rubidium sodium nickel fluoride (Rb₃Na₂Ni₂F₁₂) in Cm, #8
functional: r2SCAN+U
computed smallest direct gap: 0.87 eV

magnesium indium gallium telluride (MgInGaTe₄) in I-4, #82
functional: HSE06 hybrid DFT
computed smallest direct gap: 2.15 eV

barium beryllium fluoride (BaBeF₄) in I4₁/a, #88
functional: HSE06 hybrid DFT
computed smallest direct gap: 9.91 eV

hafnium oxide (HfO₂) in P2₁2₁2, #18
functional: HSE06 hybrid DFT
computed smallest direct gap: 5.85 eV
observed: HfO2 (monoclinic, P21/c): smallest direct gap = 5.61 eV (powder, 300 K, diffuse reflectance)

F₅H₃Na₂ in P2, #3
functional: HSE06 hybrid DFT
computed smallest direct gap: 8.19 eV
mass per unit volume: 2.03 g/cm^3
signed distance to the hull of all other phases (positive above): 67 meV/atom

chalcopyrite AgInS₂
functional: DFT (PBE)
computed smallest direct gap: 0.33 eV
observed: band gap = 1.87 eV (tetragonal chalcopyrite)

Cl₃Cs₂I₆Ta₃ in R-3, #148
functional: HSE06 hybrid DFT
computed smallest direct gap: 1.91 eV
computed band gap in the presence of spin-orbit coupling: 1.81 eV

CsWCl5 in C2/m
functional: r2SCAN+rVV10
computed smallest direct gap: 0.62 eV

Ge₂O₇Y₂ in C2/m, #12
functional: HSE06 hybrid DFT
computed smallest direct gap: 5.90 eV

CrThSe3 in Pnma
functional: r2SCAN meta-GGA
computed smallest direct gap: 0.46 eV

beryllium indium sulfide (BeIn₂S₄) in Fd-3m, #227
functional: r2SCANh
computed smallest direct gap: 2.35 eV
mass per unit volume: 4.41 g/cm^3
signed distance to the hull of all other phases (positive above): 90 meV/atom

rubidium lead oxide (Rb₂Pb₃O₇) in C2/m, #12
functional: HSE06 hybrid DFT
computed smallest direct gap: 1.45 eV

NaLi2BN2 in I4/mmm
functional: r2SCAN meta-GGA
computed smallest direct gap: 3.26 eV

cesium telluride (Cs₂Te₃) in Cmc2₁, #36
functional: HSE06 hybrid DFT
computed smallest direct gap: 1.31 eV

Rb3Lu2Cl9 in P-3m1
functional: HSE06 hybrid DFT
computed smallest direct gap: 6.20 eV

CaLa2ZrO6 in P21
functional: HSE06 hybrid DFT
computed smallest direct gap: 6.03 eV